1. Zn3Sc2Os in P4/mmm, no. 123, on the lattice of Mg3Sc2Os: DFT-PBEsol (remark: without LO-TO splitting) highest-frequency Γ mode without LO–TO splitting 256 cm^-1
2. Hg2ZnSeTe2 in I-4m2, no. 119: HISS electron effective mass m* 0.06 m0
3. CsAlSe3 in Cc, no. 9, -0.8% biaxial strain in the (001) plane: AM05 atomic volume 33.7 Å³/atom
4. Hf5GeN8 in R-3m, no. 166: mBEEF electron effective mass m* 0.30 m0
5. Cs2MgPbSe4 in I-42m: DFT-HSE06 (remark: without LO-TO splitting) highest-frequency Γ mode without LO–TO splitting 270 cm^-1
6. GeAlSbSe in P3m1, no. 156: DFT (LDA) (remark: without LO-TO splitting) highest-frequency Γ mode without LO–TO splitting 388 cm^-1
7. Zn3HgS3Se in Amm2, no. 38: DFT-PBEsol compression modulus 70 GPa
8. TiSi5C6 in P3m1: DFT-PBEsol orientationally averaged effective hole mass (harmonic average) 0.779 m0, shear modulus (VRH average) 85.57 GPa, aggregate Young's modulus Y (VRH) 226.1 GPa, c11 442.3 GPa, c12 112.8 GPa
9. AgAlS2 in P-4m2: PBEsol on HSE06 bands + SOC isotropically averaged electron mobility μ_e at 300 K 347.9 cm² V⁻¹ s⁻¹, mobility of electrons within the basal plane at T = 300 K 342.1 cm² V⁻¹ s⁻¹, μ_e,∥c (300 K) 359.4 cm² V⁻¹ s⁻¹, direction-averaged hole drift mobility at 300 K 14.61 cm² V⁻¹ s⁻¹, 300 K ab-plane hole mobility μ_h 11.25 cm² V⁻¹ s⁻¹, μ_h,c (300 K) 21.34 cm² V⁻¹ s⁻¹
10. Zr2PtAl3 in Cmmm, no. 65: PET-OMat-S (machine-learned potential) atomic volume 17.7 Å³/atom
11. FeRhPt4 in Amm2, no. 38: MACE-MPA-0 (machine-learned potential) shear modulus (VRH average) 70.78 GPa, aggregate Young's modulus Y (VRH) 192.3 GPa, polycrystalline Poisson's ratio ν (Hill average) 0.359, longitudinal sound speed in the polycrystalline material 4.298 km s⁻¹, polycrystalline transverse sound velocity 2.018 km s⁻¹, Θ_D (elastic) 274.5 K
12. tantalum diarsenide (TaAs2) in P6_222, no. 180, at 10 GPa: DFT-PBEsol density of states within about 0.2 eV of the Fermi energy 0.487 states/eV per atom
13. Li3PTe4 in I-42m: DFT-r2SCAN (remark: doubtful: two programs disagree under PBEsol) c lattice constant 11.20 Å
14. Ga2PBi in I-42d, no. 122: HSEsol atomic volume 24.7 Å³/atom
15. chromium silicon telluride (CrSiTe3) in R-3, no. 148: DFT-r2SCAN total magnetic moment per atom 0.60 μB/atom [experiment: saturation moment per atom = 0.56 μB (single crystal, 2 K, vibrating sample magnetometry)]
16. Mg3Zn5S5Te3 in P3m1, no. 156: DFT-r2SCAN unit cell dimension a 4.083 Å, c lattice constant 26.77 Å, density 4.052 g/cm^3, mean nearest-neighbour distance 2.455 Å